DFT results

CsLi₃S₁₂Ta₄ (Im-3, #204) | TPSSh | onset of strong absorption (10 per μm) 0.652 eV | reflectance at 589 nm 42.74 % | refractive index at 589 nm 3.722 | extinction coefficient at 589 nm 1.925 | refractive index at 193 nm 1.670 | extinction coefficient at 193 nm 0.939
Ni2SSe2 (R-3m) | rev-vdW-DF2 | density of states within about 0.2 eV of the Fermi level 0.622 states/eV per atom
AlIr₃Pd₃Pt (C2/c, #15) | BEEF-vdW | density of states within about 0.4 eV of the Fermi level 0.999 states/eV per atom
Al₄In₂N₃P₃ (P3m1, #156) | r²SCAN | energy of formation -0.54 eV/atom
CIF3 (Cmc21), +0.75% biaxial strain in the (010) plane | HSEsol | computed band gap 4.71 eV
Ni3HgAlGa (Pmmm), +0.5% biaxial strain in the (001) plane | PBEsol | density of states within about 0.4 eV of the Fermi level 0.481 states/eV per atom | energy relative to the unstrained cell 0.357 meV/atom | mean in-plane stress, positive in tension 0.885 GPa
Y2CuZn4Ga3 (P-4m2), +2% biaxial strain in the (100) plane, other dimensions held | r²SCAN | mean distance to the nearest neighbour 2.615 Å | shortest distance from Y to its first shell of neighbours 3.156 Å | longest distance from Y to its first shell of neighbours 3.434 Å
Cd₂Mg₃Pd₄ (P-3m1, #164), in the unit cell of Mg₃Pd₄In₂ | HSEsol | computed band gap 0.00 eV
Mo3Au2 (I4/mmm), on the lattice of Nb3Au2 | PET-MAD-S 1.6 (machine-learned potential) | elastic constant C44 67.21 GPa | Poisson's ratio (Hill average) 0.331 | longitudinal speed of sound in a polycrystal 3.869 km/s | transverse speed of sound in a polycrystal 1.947 km/s | elastic Debye temperature 249.0 K
Cl₅CuFr₂ (P4/mmm, #123), (001) biaxial strain, ε = +1.5% | PBEsol | volume 33.0 Å³/atom
KN3 (R-3m) | PBEsol | volume 20.2 Å³/atom; vs lab value: KN3 (I4/mcm): volume = 16.62 Å³/atom (diffraction)
GePdS (Pca2₁, #29) | HSE06 | computed band gap 0.53 eV
BeSe₄Zn₃ (P-43m, #215), +1.5% uniaxial strain parallel to [001] | PBEsol | volume 21.0 Å³/atom
Be₄CsSb₃ (P4/mmm, #123), in the unit cell of CsBe₄As₃ | r²SCAN | bulk modulus 90 GPa
Co2Cu4Al (C2/m), -3% biaxial strain in the (001) plane, other dimensions held | GAM | net moment 0.36 μB/atom
B₃Fe₂Ir (R32, #155) | PET-OMat-S (machine-learned potential) (remark: without LO-TO splitting) | top optical phonon 645 cm-1
C₂Mg (P4₂/mnm, #136), (100) biaxial strain, ε = +1.5% | HSE06 | volume 12.9 Å³/atom
ClEu₂H₃ (P-3m1, #164), (0001) biaxial strain, ε = +0.8% | PET-OMat-S (machine-learned potential) | volume 16.2 Å³/atom
MgZn3S2Se2 (Pmm2) | r2SCAN+rVV10 (remark: doubtful: it includes the strain energy of another functional's geometry) | energy of formation -1.06 eV/atom
As₂Ga₂Sr (P6₃/mmc, #194) | PBEsol | bulk modulus 57 GPa
O₈Si₃Sr₂ (C2/m, #12) | MACE-MPA-0 (machine-learned potential) | lowest optical phonon at the zone centre (negative if imaginary) -105.6 cm⁻¹
RbCrVCl6 (P-31c), +1% biaxial strain in the (0001) plane | HSE06 | strain normal to the (0001) plane -0.986 %
Ga₂Ti₅Zn (I4/mmm, #139) | WC | density of states within about 0.2 eV of the Fermi level 0.968 states/eV per atom
ordered Sn₀.₅Ge₀.₅O₂ (Cmmm, #65), (100) biaxial strain, ε = -2.4% | sX-LDA | computed band gap 3.26 eV
BaMgO₈SSe (R3, #146), at 7.5 GPa | PBEsol | volume 11.8 Å³/atom
CGaTi₂ (R3m, #160), +1% uniaxial strain parallel to [1-100] | PBEsol | computed band gap 0.00 eV
NiTi₂Zn₅ (I4/mmm, #139) | PBEsol | density of states within about 0.2 eV of the Fermi level 0.680 states/eV per atom
CeIrAl4Si2 (P4/mmm) | PBEsol+SOC | net moment 0.02 μB/atom
B2 HfRu (Pm-3m) | PBEsol (remark: without LO-TO splitting) | top optical phonon 172 cm-1
S₂SeTeZn₄ (R3m, #160) | AM05 (remark: doubtful: it includes the strain energy of another functional's geometry) | energy of formation -0.42 eV/atom
PSc₅Se₄ (I4/m, #87), -0.8% uniaxial strain parallel to [100] | PBEsol | volume 19.4 Å³/atom
Ti2MoCo6Al3 (P4/mmm) | mBEEF (remark: doubtful) | net moment 0.41 μB/atom